| formula | symmetry | case | theory | remark | result | measured |
|---|---|---|---|---|---|---|
| BaClI | F-43m | - | PET-MAD-S 1.6 (machine-learned potential) | - | lowest optical phonon at the zone centre (negative if imaginary) 88.42 cm⁻¹ | - |
| orthorhombic LiGaS2 | Fdd2, orthorhombic | - | PBEsol | - | energy relative to the Pmn21 order -93.81 meV/atom | - |
| GeSiC2 | P3m1 | +2% biaxial strain in the (0001) plane | LDA | - | volume 11.4 Å³ per atom | - |
| tetragonal RbKCl2 | P4/mmm, tetragonal | +1.5% uniaxial strain along [100], other dimensions held | PBE | without LO-TO splitting | highest zone-center phonon frequency 133 cm⁻¹ | - |
| rhombohedral CdSnPSb | R3m, rhombohedral | - | r2SCAN | doubtful: it includes the strain energy of another functional's geometry | formation energy -0.09 eV per atom | - |
| NaCl-type BaTe | - | +1.2% uniaxial strain along [001] | GW (G₀W₀@PBE) | - | computed band gap 2.66 eV | - |
| orthorhombic NaSr2Fe3O6 | Fmmm, orthorhombic | - | r2SCAN | - | net magnetic moment 0.00 μB per atom | - |
| AlIn2GaN2As2 | P2 | +1.6% uniaxial strain along [010] | PBE | - | volume 19.2 Å³ per atom | - |
| tetragonal Mn2CuAgIn8 | P422, tetragonal | - | MACE-MPA-0 (machine-learned potential) | - | lowest optical phonon at the zone centre (negative if imaginary) 40.87 cm⁻¹ | - |
| hexagonal Ti2Ga | P63/mmc, hexagonal | - | LDA | - | volume 15.1 Å³ per atom | volume 16.15 Å³/atom (diffraction) |
| wurtzite InSb | P63mc | - | PBE | doubtful | shear modulus (Hill average) 17.88 GPa; Young's modulus (Hill average) 46.23 GPa; elastic constant C11 62.17 GPa; elastic constant C12 30.12 GPa; elastic constant C13 18.40 GPa; elastic constant C33 76.95 GPa | InSb (F-43m): shear modulus 22.1 GPa (isotropic average of measured elastic constants); InSb (zincblende, F-43m): Young's modulus 61.9 GPa (isotropic polycrystal average) |
| monoclinic AgCuSnSe3 | Cm, monoclinic | -1.5% uniaxial strain along [100] | PBE+D3 | - | energy relative to the unstrained cell 0.993 meV/atom; uniaxial stress, positive in tension -0.870 GPa | - |